Simulation summary

Within DFT-PBEsol, coloradoite (HgTe) (under biaxial strain of +1.2% in the (001) plane) (remark: without LO-TO splitting) is found to have a top optical phonon of 109 cm⁻¹. Measurements on HgTe (zinc blende, F-43m) find a highest zone-centre phonon of 116 cm⁻¹ (film, 1.5 K, resonant Raman scattering).
tetragonal V₃NbRu₂ (space group P4/mmm, #123) was studied in PET-OMAD-S (machine-learned potential) (remark: without LO-TO splitting), where its top optical phonon equals 300 cm⁻¹.
Within DFT-r2SCAN, Rb2TlRhF6 (space group Fm-3m) (remark: without LO-TO splitting) is found to have a top optical phonon of 524 cm⁻¹.
Within DFT-PBEsol, tetragonal Lu₂Hf₂O₅Se₂ (space group I4/mmm, #139) (lattice parameters set to La₂Hf₂O₅Se₂ values) (remark: without LO-TO splitting) is found to have a top optical phonon of 772 cm⁻¹.